DFT results

crystal & space group & functional & static dielectric constant ε$_0$ & lab value \\
\hline
Mg$_4$MnS$_5$ & C2/m & r2SCAN and HSE06 & 16.3 & - \\
TiVO$_4$ & Cm & r2SCAN+U and HSE06 & 26.4 & - \\
LiSr$_3$As$_2$H & Pnma & r²SCAN & 15.9 & - \\
Li$_4$Al$_3$Ge$_3$O$_{12}$I sodalite & - & r²SCAN & 5.4 & - \\
K$_3$TaS$_4$ & Pnma & r2SCAN and r2SCAN+rVV10 & 7.8 & - \\
defect chalcopyrite zinc gallium telluride & I$\bar{4}$ & r2SCAN and r2SCAN+rVV10 & 11.6 & - \\
AgGaS2 & Pna21 & r²SCAN & 8.9 & AgGaS2 (I-42d): static permittivity 8.41 (average over crystal directions) \\
tetragonal spinel lithium zinc niobate & P4$_3$22 & r²SCAN & 16.2 & static permittivity 15.6 (powder, microwave dielectric measurement) \\